We ran PBEsol on rock-salt PbSe (space group Fm-3m) (-1% biaxial strain in the (111) plane) and found that its volume per atom is 28 Å^3/atom. In experiments on unstrained PbSe (Fm-3m), the volume is 28.71 Å³/atom (diffraction). We ran GFN1-xTB (tight binding) on BN (space group F-43m) and found that its volume per atom is 6 Å^3/atom. In experiments on it, the volume is 5.91 Å³/atom (diffraction). We ran PBE on wurtzite CdSe (external pressure of 1 GPa) and found that its volume per atom is 29 Å^3/atom. Measurements on CdSe (P63mc) at ambient pressure find a volume of 28.05 Å³/atom (diffraction). We ran PET-OMat-S (machine-learned potential) on B2AsSb (space group P-4m2) (at 12 GPa) and found that its volume per atom is 15 Å^3/atom. We ran r2SCAN on the aluminum antimonide AlSb (space group F-43m, no. 216) (external pressure of 4 GPa) and found that its volume per atom is 28 Å^3/atom. Measurements on AlSb (F-43m) at ambient pressure find a volume of 28.86 Å³/atom (diffraction). When fcc La is calculated with PBE, the volume per atom is 37 Å^3/atom. As measured, it has a volume of 37.13 Å³/atom (diffraction). We ran PBEsol on Cs2TiCl6 (space group Fm-3m) (+0.8% biaxial strain in the (001) plane) and found that its volume per atom is 30 Å^3/atom. As measured, unstrained Cs2TiCl6 (Fm-3m) has a volume of 29.64 Å³/atom (diffraction). We ran AM05 on the titanium platinum silicide TiPtSi (space group F-43m, no. 216) and found that its volume per atom is 17 Å^3/atom. We ran PBE on the Pt-Au compound PtAu (space group P4/mmm, no. 123) and found that its volume per atom is 17 Å^3/atom. When B2 ZrRu (space group Pm-3m, no. 221) is calculated with WC, the volume per atom is 17 Å^3/atom. As measured, ZrRu (Pm-3m) has a volume of 17.21 Å³/atom (diffraction). We ran PET-OMAD-S (machine-learned potential) on the gallium aluminum antimonide GaAlSb2 (space group R-3m, no. 166) and found that its volume per atom is 23 Å^3/atom. We ran LDA on zinc-blende InSb (space group F-43m, no. 216) and found that its volume per atom is 33 Å^3/atom. In the lab, InSb (F-43m) shows a volume of 33.85 Å³/atom (diffraction). We ran PET-MAD-S 1.6+D3(BJ) (machine-learned potential) on the cesium mercury oxide Cs2HgO2 (space group I4/mmm, no. 139) and found that its volume per atom is 28 Å^3/atom. When it is measured, the volume is 27.46 Å³/atom (diffraction). We ran PBE on alpha-cristobalite SiO2 and found that its volume per atom is 15 Å^3/atom. Experimentally, it has a volume of 14.27 Å³/atom (diffraction). When K3Ba (space group Fm-3m) is calculated with LDA, the volume per atom is 60 Å^3/atom. When Cs2PbCl6 (space group Fm-3m) (+1.2% biaxial strain in the (001) plane) is calculated with PET-MAD-S 1.6+D3(BJ) (machine-learned potential), the volume per atom is 32 Å^3/atom. In experiments on unstrained Cs2PbCl6 (Fm-3m), the volume is 31.39 Å³/atom (diffraction).